DFT results

PBEsol predicts that Ni4Al intermetallic (I4/m, no. 87) has a ΔEf of -0.3 eV atom⁻¹.

MACE-MPA-0 (machine-learned potential) gives RuRhFe2P4 (Pm) a ΔEf of -0.6 eV atom⁻¹.

PBEsol gives Zr4Zn2In5 intermetallic (P2/m, no. 10) a ΔEf of -0.3 eV atom⁻¹.

PBEsol predicts that VMoSi (P-62m) has a ΔEf of -0.4 eV atom⁻¹.

r²SCAN gives Ti6NO (P-31c, no. 163) a ΔEf of -1.3 eV atom⁻¹.

PBEsol gives CaCu4SbAs (Cmmm) a ΔEf of -0.3 eV atom⁻¹.

PBEsol predicts that Rb2LiRhH6 (P-3m1) has a ΔEf of -0.4 eV atom⁻¹.

PBEsol gives Ba2GeO2Te2 (P21/m, no. 11) a ΔEf of -1.8 eV atom⁻¹.

HSE06 predicts that chromium ruthenium silicide (CrRu5Si4) (P4/mmm, no. 123) (remark: not the ground state; doubtful: it includes the strain energy of another functional's geometry) has a ΔEf of -0.7 eV atom⁻¹.

vdW-DF-C09 gives calcium silver nitride (Ca2AgN) (Cmcm, no. 63) a ΔEf of -0.9 eV atom⁻¹.

r2SCAN+SOC gives ScTi4Ir5 (P4/mmm) (remark: doubtful: it includes the strain energy of another functional's geometry) a ΔEf of -1.0 eV atom⁻¹.

PBEsol predicts that Sc3Zr3FeBi2 intermetallic (P-62m, no. 189) has a ΔEf of -0.4 eV atom⁻¹.

PET-MAD-S 1.6 (machine-learned potential) predicts that V8Mo3 intermetallic (C2/m, no. 12) has a ΔEf of -0.1 eV atom⁻¹.

r²SCAN gives SnGe6Se3S2Te2 (Imm2, no. 44) a ΔEf of -0.1 eV atom⁻¹.

r²SCAN gives SnSi3C (Imm2, no. 44) a ΔEf of 0.4 eV atom⁻¹.

vdW-DF2 predicts that Ag3Pt2Cu3 intermetallic (C2/m, no. 12) (remark: doubtful: it includes the strain energy of another functional's geometry) has a ΔEf of 0.1 eV atom⁻¹.

r2SCAN+rVV10 predicts that Na3CrSiCO7 (P21/m, no. 11) has a ΔEf of -2.3 eV atom⁻¹.

HSE06 predicts that InAl4As3Sb2 (C2, no. 5) has a ΔEf of -0.4 eV atom⁻¹.

rVV10 gives PbGeSn2Se3Te (Amm2, no. 38) a ΔEf of -0.4 eV atom⁻¹.

rev-vdW-DF2 predicts that ZnGa2Se2S2 (Pm, no. 6) has a ΔEf of -0.6 eV atom⁻¹.

HSE06 predicts that TiNi2Ga intermetallic (P4/mmm, no. 123) (remark: doubtful: it includes the strain energy of another functional's geometry) has a ΔEf of -0.4 eV atom⁻¹. When TiNi2Ga (Fm-3m) is measured, the formation enthalpy is -170 kJ/mol (298 K, direct reaction calorimetry).

WC predicts that Ga5PAs4 (I-4m2) (remark: doubtful: it includes the strain energy of another functional's geometry) has a ΔEf of -0.3 eV atom⁻¹.

N12 predicts that In5GaAs2Sb4 (Cm) has a ΔEf of -0.1 eV atom⁻¹.

rev-vdW-DF2 gives La4YIn5 intermetallic (P4/mmm, no. 123) (remark: doubtful: it includes the strain energy of another functional's geometry) a ΔEf of -0.5 eV atom⁻¹.